Computed values

* orthorhombic InN3ScY(010) (#44), 4.7 Å film: HSE calculated smallest direct gap 2.538 eV
* orthorhombic HfO4Si (#47): GGA-PBE electron effective mass 0.48 electron masses
* Mo2GaC MAX phase (P63/mmc), neutral O interstitial, 32-atom cell: GGA-PBEsol density of states within about 0.4 eV of the Fermi level 0.547 states/eV per atom
* Ta2NbTe6 (C2/m), (010) surface, 7.2 Å film: GGA-PBEsol surface energy 0.74 J/m²
* rhombohedral Al10MoNb (#148): rev-vdW-DF2 density of states within about 0.4 eV of the Fermi level 0.229 states/eV per atom
* β-Ga2O3(100), 18.2 Å film: GGA-PBE mean distance to the nearest neighbour 1.888 Å, distance between the film's outermost nuclei 16.27 Å, shortest distance between two atoms 1.849 Å
* orthorhombic Mg2O3Zn (#36): mBJ calculated band gap 4.41 eV
* trigonal Co3Ge2SiTi3 (#143), neutral point defect Co(Ge) (next to 3 Co and 6 Ti), 27-atom cell, from the pure elements: MACE-MPA-0 (machine-learned potential) formation energy 1.73 eV
* monoclinic B7N8Sc (#8), neutral point defect Vac(N) (site 7 of 8), 48-atom cell: rev-vdW-DF2 largest spin moment on one atom 0.087 μB
* rock salt SSn (#225): PET-OMat-S (machine-learned potential) volume 25.0 Å³ per atom; vs expt.: volume = 24.39 Å³/atom (diffraction)
* PbSnSeTe (R3m), (11-20) surface, 6.6 Å film: r²SCAN ionization energy 4.45 eV
* tetragonal Al4Co2NiPt (#123): revPBE (remark: doubtful: it includes the strain energy of another functional's geometry) energy of mixing from PtNi3Al4 and PtCo3Al4 in the P4/mmm structure 4.604 meV/atom
* tetragonal ordered Ta0.5Nb0.5Ru(110) (#123), 8.7 Å film: GGA-PBE work function 4.64 eV
* tetragonal ordered Al0.25In0.5Ga0.25P (#111): r²SCAN density 4.083 g/cm³, mean distance to the nearest neighbour 2.424 Å, lattice constant a 5.666 Å, lattice constant c 5.704 Å, mean distance from P to its 4 nearest neighbours 2.461 Å
* PtPdSi2 (Pmc21), (010) surface, 18.0 Å film: r²SCAN surface energy 2.12 J/m²
* rock-salt SnTe (Fm-3m), (001) surface, 9.4 Å film: GGA-PBE (remark: doubtful: it includes the strain energy of another functional's geometry) surface energy 0.19 J/m²